Computed values

formula; space group; case; method; calculated E_gap [eV]; measured
Ti3Nb3Ir2; #25; -; DFT-PBEsol; 0.0; -
In7GaSe5S3; #156; at 3 GPa; HSE06+D3; 1.3; -
AuSi4Sb2; #12; +2% biaxial strain in the (001) plane; HISS; 0.0; -
Rb2CsRhF6; #225; -; TASK; 2.9; -
Rb2PdHg2Cl8; #12; -; M06-SX; 4.1; -
LuAgO2; #194; +2.25% shear strain between [0001] and [1-100]; DFT-HSE06; 3.6; -
CuInSbO4; Imma; -; DFT-HSE06; 0.0; -
Mg3La3NiPd2; #189; +2% biaxial strain in the (10-10) plane, other dimensions held; DFT-PBEsol; 0.0; -
LaY2B6; #166; -; mBEEF; 0.0; -
Ca2LaInS4; #10; +2.4% biaxial strain in the (001) plane, other dimensions held; r2SCAN0; 1.5; -
MgLa2CoO6; #148; +1.6% uniaxial strain along [0001]; DFT-r2SCAN; 0.0; -
Mg2Zn3S4Te; #160; -; DFT-HSE06; 1.2; -
Ba2BiTaO6; #12; -; vdW-DF3-opt1; 2.5; Ba2BiTaO6 (R-3): band gap = 3.2 eV (film, 40 nm, optical absorption)
La8AsP3Sb4; #139; on the lattice of Y8AsP3Sb4; DFT-r2SCAN; 0.0; -
KBi2NbO6; #12; -; MS-PBEl; 3.1; -
Ga3AlPAs3; #25; on the lattice of Ga3AlPSb3; GW (G0W0@HSE06); 0.7; -